We ran PBEsol on Pd₁₈V₂MgLi₃ [I4mm] and found that its density of states N(E) averaged over approximately EF ± 0.4 eV is 0.942 states/eV per atom and its maximum spin magnetic moment on a single atom is 0.363 μ_B. We ran SOGGA11 on Ni₂Ru₆Sc₃Mg [R3m] and found that its density of states N(E) averaged over approximately EF ± 0.4 eV is 0.894 states/eV per atom. We ran HSE06 on Ni₂MgTe₃ [P6₃22] (+1.6% biaxial strain in the (0001) plane) and found that its density of states N(E) averaged over approximately EF ± 0.4 eV is 0.420 states/eV per atom, its strain energy is 3.651 meV per atom and its average in-plane normal stress (+ tensile, − compressive) is 1.803 GPa. When ordered PtS₀.₆Se₁.₂Te₀.₂ [P3m1] (+1.5% biaxial strain in the (0001) plane) is calculated with r2SCAN+D3(BJ), the density of states N(E) averaged over approximately EF ± 0.4 eV is 0.250 states/eV per atom, the strain energy is 5.091 meV per atom and the average in-plane normal stress (+ tensile, − compressive) is 2.620 GPa. We ran OFR2 on PuGe₃ [Pm3̄m] (remark: not the ground state) and found that its density of states N(E) averaged over approximately EF ± 0.4 eV is 0.960 states/eV per atom and its maximum spin magnetic moment on a single atom is 4.792 μ_B. When high-temperature V₃O₅ (at 2.5 GPa) is calculated with PBEsol, the density of states N(E) averaged over approximately EF ± 0.4 eV is 0.644 states/eV per atom, the DOS spin polarization near EF is 76.67 % and the maximum spin magnetic moment on a single atom is 1.625 μ_B. In the lab, V3O5 (P2/c) at ambient pressure shows an ordered moment of 0.67 μB (for V, 1.5 K, neutron powder diffraction). When LaPdZn [Pnma] (-2% uniaxial strain along [001]) is calculated with PBEsol, the density of states N(E) averaged over approximately EF ± 0.4 eV is 0.664 states/eV per atom, the strain energy is 1.200 meV per atom and the uniaxial stress σ (positive in tension) is -0.688 GPa. When TiZrHfCo₆Si₆ [Fmm2] is calculated with HSE06, the density of states N(E) averaged over approximately EF ± 0.4 eV is 0.308 states/eV per atom. When ordered IrRh₂Al₁.₅Ga₁.₅ [Pmmm] (+0.8% uniaxial strain along [100]) is calculated with HSE12 (remark: doubtful: the average over energy may be far from the value at the Fermi level itself, and can even change the other way), the density of states N(E) averaged over approximately EF ± 0.4 eV is 0.197 states/eV per atom. We ran PBEsol on SiGe7P16 [R-3] and found that its density of states N(E) averaged over approximately EF ± 0.4 eV is 0.237 states/eV per atom. We ran PBEsol on CoMoSi [Pnma] and found that its density of states N(E) averaged over approximately EF ± 0.4 eV is 0.824 states/eV per atom, its G_Hill is 123.5 GPa, its modulus of elasticity (Hill average) is 320.4 GPa, its ν_VRH is 0.297, its vL (polycrystal) is 7.201 km/s and its transverse acoustic velocity vT in polycrystalline form is 3.868 km/s. When trirutile V₂WO₆ (+1.5% uniaxial strain along [100], other dimensions held) is calculated with r2SCAN, the density of states N(E) averaged over approximately EF ± 0.4 eV is 0.359 states/eV per atom, the DOS spin polarization near EF is 99.35 %, the maximum spin magnetic moment on a single atom is 1.583 μ_B, the strain energy is 2.259 meV per atom and the uniaxial stress σ (positive in tension) is 4.510 GPa. As measured, unstrained V2WO6 (P42/mnm) has an ordered moment of 0.9 μB (for V, neutron powder diffraction). When Ti3NbAl8 [Cm] is calculated with rev-vdW-DF2, the density of states N(E) averaged over approximately EF ± 0.4 eV is 0.451 states/eV per atom. We ran PBEsol on WMoC [Pca21] (-1.6% uniaxial strain along [001]) and found that its density of states N(E) averaged over approximately EF ± 0.4 eV is 0.526 states/eV per atom, its strain energy is 4.277 meV per atom and its uniaxial stress σ (positive in tension) is -6.640 GPa. We ran LDA (VWN) on Pt₆HfGe₆ [P6/mmm] and found that its density of states N(E) averaged over approximately EF ± 0.4 eV is 0.582 states/eV per atom. We ran GFN1-xTB (tight binding) on Ge₁₀SiC [Cm] and found that its density of states N(E) averaged over approximately EF ± 0.4 eV is 0.120 states/eV per atom. We ran LDA on Pb₁₃Sn₂Si [P3m1] and found that its density of states N(E) averaged over approximately EF ± 0.4 eV is 0.338 states/eV per atom. When Nb₃TiS₄Se₄ [P3m1] (at 6 GPa) is calculated with HSE06+D3(BJ), the density of states N(E) averaged over approximately EF ± 0.4 eV is 0.217 states/eV per atom, the DOS spin polarization near EF is -45.79 % and the maximum spin magnetic moment on a single atom is 0.525 μ_B. When InAg₂SeS₂ [Cc] (+3% biaxial strain in the (001) plane, other dimensions held) is calculated with WC (remark: doubtful: the average over energy may be far from the value at the Fermi level itself, and can even change the other way), the density of states N(E) averaged over approximately EF ± 0.4 eV is 0.519 states/eV per atom. We ran HSE06+D3(BJ) on HfWS₂Te₂ [P3̄m1] (at 4.5 GPa) and found that its density of states N(E) averaged over approximately EF ± 0.4 eV is 0.344 states/eV per atom. When Mo2CoPtAl8 [R3] (-4.5% biaxial strain in the (10-10) plane) is calculated with LAK, the density of states N(E) averaged over approximately EF ± 0.4 eV is 0.312 states/eV per atom. We ran LDA on Al₂MnGe [Cmcm] (spins alternating (001) planes) and found that its density of states N(E) averaged over approximately EF ± 0.4 eV is 0.582 states/eV per atom, its maximum spin magnetic moment on a single atom is 0.000 μ_B and its total energy relative to the ferromagnetically initialized calculation is -1.54 meV per Mn atom. We ran r2SCAN on Lu₃O₈ [P6̄2m] and found that its density of states N(E) averaged over approximately EF ± 0.4 eV is 0.787 states/eV per atom. We ran PBEsol on Pd₈Pt₄ScZr₃ [I4/mmm] and found that its density of states N(E) averaged over approximately EF ± 0.4 eV is 0.246 states/eV per atom.